Calculated properties

At the r²SCAN level, TaTi3Si2 (Fmm2) shows a density of electronic states g(E) within roughly 0.2 eV on either side of the Fermi level of 0.510 states/eV per atom.
At the SCAN+rVV10 level, TeS3O8 (C2) shows an orientationally averaged effective hole mass (harmonic average) of 3.481 m₀.
According to HSE, FeGaO3 (P6_3/mmc) (↑↑↓↓ spin order) has a calculated band gap E_g of 3.2 eV. Measurements on FeGaO3 (Pna21) find a band gap of 2.3 eV (approximate value).
At the GGA-PBEsol level, Cu2HgSnS2Te2 (Fmm2) shows a reflectivity R(λ = 589 nm) of 32.68 %, a 589 nm refractive index of 3.147, an imaginary refractive index (589 nm) of 1.226, a 193 nm refractive index of 1.700 and an imaginary refractive index (193 nm) of 1.906.
At the CHGNet 0.3.0 (machine-learned potential) level, BaHfAs2O8 (P-3m1) (remark: without LO-TO splitting) shows a maximum zone-center phonon frequency (no LO-TO splitting) of 964 cm^-1.
At the r²SCAN+D3(BJ) level, montroydite (HgO) (Pnma) (-1.5% uniaxial strain along [100]) shows a longest O bond length in the first coordination shell of 2.060 Å and an average transverse strain of 0.691 %.
At the optB86b-vdW level, LuInSn2 (P4/nmm) shows a density of electronic states g(E) within roughly 0.2 eV on either side of the Fermi level of 0.438 states/eV per atom.
According to r²SCAN, rutile GeO2 has a V/N of 9 A^3/atom. Experiment gives it a volume of 9.23 Å³/atom (diffraction).